First-principles data

Compound, Symmetry, System, experiment, Method, Result
α-NaS, P-62m, -, "density 2.01 g/cm³ (α, Na2O2 type), a = 7.629, c = 5.394 Å (X-ray rotation and powder photographs)", DFT (PBEsol), calculated density 2.085 g/cm3; mean nearest-neighbor separation 2.505 Å; cell length a 7.594 Å; cell parameter along the c axis 5.267 Å; shortest Na nearest-neighbor distance 2.830 Å
L12 ScGa3, -, -, "a = 4.092 Å (cubic AuCu3-type, powder X-ray diffraction)", DFT (PBE), calculated density 6.035 g/cm3; mean nearest-neighbor separation 2.913 Å; cell length a 4.120 Å; avg. NN distance at the Ga site (12 neighbors) 2.913 Å
InB2N3, P-6m2, -, -, PBE+D3(BJ), calculated density 4.243 g/cm3; mean nearest-neighbor separation 1.793 Å; cell length a 2.600 Å; cell parameter along the c axis 23.85 Å; avg. NN distance at the In site (3 neighbors) 2.375 Å
Hf5Al2C3, R-3m, -, -, DFT (PBEsol), calculated density 10.53 g/cm3; mean nearest-neighbor separation 2.391 Å; cell length a 3.255 Å; cell parameter along the c axis 50.69 Å; avg. 1NN shell distance (Hf site) 2.264 Å
spinel MgGa2O4, Fd-3m, (001) in-plane biaxial strain of +2%, "unstrained MgGa2O4 (inverse spinel, Fd-3m): density 5.33 g/cm³", DFT (PBE), calculated density 4.927 g/cm3; mean nearest-neighbor separation 2.005 Å; shortest Ga–neighbor distance in the first coordination shell 2.005 Å; longest Ga bond length in the first coordination shell 2.051 Å; strain along the (001) plane normal -2.420 %
Pd3AlPb2Cl2, Imm2, -, -, rev-vdW-DF2, calculated density 7.619 g/cm3; mean nearest-neighbor separation 2.636 Å; cell length a 3.884 Å; cell length b 4.536 Å; cell parameter along the c axis 20.58 Å; avg. 1NN shell distance (Cl site) 2.690 Å
Li2Cd4PtNi, R-3m, -, -, DFT (PBE), calculated density 8.790 g/cm3; mean nearest-neighbor separation 2.751 Å; cell length a 4.575 Å; cell parameter along the c axis 22.43 Å; avg. NN distance at the Cd site (8 neighbors) 2.804 Å
Mg3ScAg4, P4/mmm, "P4/mmm ordered phase, 33% dissimilar pairs", -, DFT (PBE), calculated density 5.993 g/cm3; mean nearest-neighbor separation 2.903 Å